Simulation summary

- NiSi (Pmmn, no. 59), +3.6% equibiaxial strain in (010), other strain components zero: SCAN mean density of states in a window of roughly ±0.2 eV centred on E$_{F}$ 0.283 states/eV per atom, mean Fermi speed 5.990 10⁵ m/s
- Na$_{6}$AsBi (P$\bar{6}$m2, no. 187): PBEsol (remark: doubtful) Voigt–Reuss–Hill shear modulus 10.34 GPa, E$_{VRH}$ 26.60 GPa, elastic tensor component C$_{11}$ 37.53 GPa, elastic tensor component C$_{12}$ 20.65 GPa, elastic tensor component C$_{13}$ 5.07 GPa, elastic tensor component C$_{33}$ 50.42 GPa
- β′-AuZn, (001) plane strained biaxially by -2%: PET-MAD-S 1.6 (machine-learned potential) volume per atom 15.6 Å^3/atom; vs experiment: unstrained AuZn (Pm-3m): volume 15.58 Å³/atom (diffraction)
- MoAg (P-6m2): LDA formation energy from the elements 0.47 eV/atom
- Ca$_{4}$AuMnO$_{6}$ (Cmcm, no. 63): r2SCAN largest atomic spin magnetic moment 3.970 Bohr magnetons
- Cs$_{2}$NaAuCl$_{6}$ (I4/mmm, no. 139), (110) plane strained biaxially by +2.4%: PBE lattice strain perpendicular to the (110) planes -0.733 %
- zinc-blende SiGe (F$\bar{4}$3m, no. 216): PBE Voigt–Reuss–Hill shear modulus 55.32 GPa, E$_{VRH}$ 133.1 GPa, ΔE relative to P3m1 1.02 meV atom⁻¹
- cubic CsPbBr$_{3}$, (111) plane strained biaxially by -1.5%: PBEsol (remark: without LO-TO splitting) ω$_{max}$(Γ) 109 1/cm
- TaW$_{2}$CN$_{2}$ (P3m1, no. 156): MACE-MPA-0 (machine-learned potential) (remark: without LO-TO splitting) ω$_{max}$(Γ) 464 1/cm
- CrMn$_{2}$GaN (P4/mmm, no. 123), (001) plane strained biaxially by -1%: LDA magnetic moment 0.38 Bohr magnetons per atom
- zinc-blende InSb (F-43m), +1.6% uniaxial strain along [111]: PBEsol ΔE vs. the undeformed cell 1.796 meV atom⁻¹, longitudinal stress in uniaxial tension (+) or compression (−) 1.065 GPa
- B2 LaHg: MACE-MPA-0 (machine-learned potential) formation energy from the elements -0.51 eV/atom
- GaB$_{3}$N$_{2}$P$_{2}$ (Imm2, no. 44), (010) plane strained biaxially by +1.6%: PBE0 calculated band gap E$_{g}$ 2.85 eV
- Ti$_{3}$Hf$_{2}$Zr$_{3}$Si$_{8}$ (Pmm2, no. 25): PBE calculated band gap E$_{g}$ 0.00 eV
- Hf$_{5}$MnSn$_{3}$ (P6$_{3}$/mcm, no. 193): PBE formation energy from the elements -0.32 eV/atom
- Ni$_{7}$Si$_{4}$ (P$\bar{6}$m2, no. 187): PW91 volume per atom 11.6 Å^3/atom
- FeVO$_{4}$ (Cmmm, no. 65): MACE-MPA-0 (machine-learned potential) (remark: not the ground state) bulk modulus B 165 GPa; vs experiment: FeVO4 (P2/c): bulk modulus 174 GPa (high-pressure powder XRD)
- Ba$_{2}$Fe$_{4}$S$_{3}$Se$_{3}$ (Amm2, no. 38), +3% shear deformation between [010] and [001]: PBEsol (remark: doubtful) mean density of states in a window of roughly ±0.4 eV centred on E$_{F}$ 0.681 states/eV per atom, ΔE vs. the undeformed cell 1.178 meV atom⁻¹, shearing stress 0.609 GPa
- Ba$_{2}$ZrTiO$_{6}$ (Pmm2, no. 25), uniaxially strained by +0.75% along [001]: WC calculated band gap E$_{g}$ 2.29 eV; vs experiment: unstrained Ba2ZrTiO6 (alloy, Pm-3m): band gap 3.3 eV (diffuse reflectance)
- CaMgPt$_{3}$O$_{8}$ (R3m, no. 160): PBE0@PBE calculated band gap E$_{g}$ 3.88 eV
- ScInN$_{2}$ (P4/mmm, no. 123): PBEsol Voigt–Reuss–Hill shear modulus 120.8 GPa, E$_{VRH}$ 300.2 GPa, elastic tensor component C$_{11}$ 381.7 GPa, elastic tensor component C$_{12}$ 83.46 GPa, elastic tensor component C$_{13}$ 127.2 GPa
- NaInO$_{2}$ (R$\bar{3}$m, no. 166), uniaxial ε_[11$\bar{2}$0] = +2%, ε$_{⊥}$ = 0: revPBE+D3(BJ) calculated smallest valence-to-conduction band gap at the same k-point 2.138 eV; vs experiment: unstrained NaInO2 (R-3m): band gap 3.9 eV (powder)
- B$_{2}$SbAs (P$\bar{4}$m2, no. 115): LDA Debye temperature Θ$_{D}$ from the average sound velocity 552.1 K
- Si$_{3}$GeSn$_{2}$ (Imm2, no. 44): r2SCAN volume per atom 25.1 Å^3/atom
- ThIrPb (P-62m): PET-OMat-S (machine-learned potential) formation energy from the elements -0.61 eV/atom
- Sb4S3SeTe2, sheet, +1% uniaxial strain along a shortest lattice vector: HSE06 (remark: doubtful) ionization potential (IP) 5.49 eV
- GaN: LDA volume per atom 11.2 Å^3/atom; vs experiment: volume 11.52 Å³/atom (diffraction)
- HfSnCl$_{8}$ (P2, no. 3), uniaxially strained by -1.5% along [100]: PBE+D3(BJ) first-shell Hf bond distance (max.) 2.657 Å, average lateral strain 0.423 %
- LiH (Fm-3m): PBEsol volume per atom 7.8 Å^3/atom; vs experiment: volume 8.45 Å³/atom (diffraction)
- Pb$_{8}$Se$_{7}$Te (C2/m, no. 12), (100) plane strained biaxially by -2%: MACE-MPA-0 (machine-learned potential) volume per atom 30.3 Å^3/atom
- InGaAlN$_{3}$ (P3m1, no. 156), uniaxial ε_[0001] = +2.4%, ε$_{⊥}$ = 0: GLLB-SC calculated band gap E$_{g}$ 1.55 eV
- HfSiC$_{2}$ (P3m1, no. 156): LDA directionally averaged hole effective mass (harmonic mean) 0.812 m_0